Cs2AgF4 in Cmce was studied in r2SCAN, where its formation energy from the elements equals -2.3 eV atom⁻¹. In the lab, YTaO4 (P2/c) shows a formation enthalpy of -2067 kJ/mol, or -3.571 eV/atom (M' monoclinic, powder, 298 K, oxide melt solution calorimetry with literature oxide enthalpies). M'-yttrium tantalate was studied in r2SCAN, where its formation energy from the elements equals -3.6 eV atom⁻¹. Within RPBE, barium pentatitanate in P21/c is found to have a formation energy from the elements of -2.9 eV atom⁻¹. Experimentally, FeCO3 (R-3c) has a formation enthalpy of -740.57 kJ/mol (siderite, 298 K). siderite (FeCO3) in R-3c was studied in PBE+D3 (remark: D3 may have made this false), where its formation energy from the elements equals -1.2 eV atom⁻¹. Within HSEsol, zircon-type lutetium orthovanadate is found to have a formation energy from the elements of -3.2 eV atom⁻¹. Within B3LYP, o-Fe7C3 in Pnma (remark: it relaxed far from the starting structure) is found to have a formation energy from the elements of 0.4 eV atom⁻¹. Measurements on NaSb (P21/c) find a formation enthalpy of -66.2 kJ/mol (at 298 K). Within revPBE+D3, NaSb in P21/c is found to have a formation energy from the elements of -0.3 eV atom⁻¹. In experiments on IrSi (Pnma), the formation enthalpy is -128.8 kJ/mol (powder, high-temperature direct synthesis calorimetry). Within HSE06, corrected for spin-orbit coupling, MnP-type iridium monosilicide in Pnma is found to have a formation energy from the elements of -0.8 eV atom⁻¹.